Computed values

LuBi2 (Cmce); MACE-MPA-0 (machine-learned potential); formation energy from the elements -0.4 eV/atom
Nb2CN (Fd-3m); LDA; electronic DOS in a window of about ±0.4 eV centered on the Fermi energy 0.360 states/eV per atom
Al2TeO6 (P-421m); MACE-MPA-0+D3(BJ) (machine-learned potential) (remark: without LO-TO splitting); top zone-centre optical mode 806 1/cm
Pb2SnTiO6 (P4/mmm); r2SCAN (remark: doubtful); CBM effective mass 0.77 mₑ
CaTa2O6 (P42/mnm); MACE-MPA-0 (machine-learned potential); bulk modulus B_0 173 GPa
Sr2NI (R-3m); PBEsol; calculated E_g (direct) 1.852 eV
ordered Mg0.75Zn0.25O (C2/m); PBEsol; CBM effective mass 0.31 mₑ
Ti3V2CN4 (R-3m), uniaxially strained by +2.4% along [11-20]; LDA; c 35.53 angstrom; crystallographic density D_x 5.816 g cm⁻³; mean nearest-neighbor separation 2.056 angstrom; minimum distance from C to its nearest neighbors 2.027 angstrom; longest C–neighbour distance in the first coordination sphere 2.043 angstrom; avg. transverse strain ε_T -0.549 %
ZrWMo2Se2Te6 (Pm); PBE; electronic DOS in a window of about ±0.4 eV centered on the Fermi energy 0.433 states/eV per atom
LiMoP2O8 (P21/c); CHGNet 0.3.0 (machine-learned potential); cell volume per atom 13 Å3/atom
CrSi2 (P6422), at 3 GPa; PBE (remark: without LO-TO splitting); top zone-centre optical mode 477 1/cm; vs expt.: CrSi2 (P6222): highest zone-centre phonon 456 cm⁻¹ (the highest Raman-active mode, at 295 K, by Raman spectroscopy, on a single crystal)
ordered Cd0.5Hg0.5S (P3m1); HSE06@PBE; calculated E_g (direct) 1.135 eV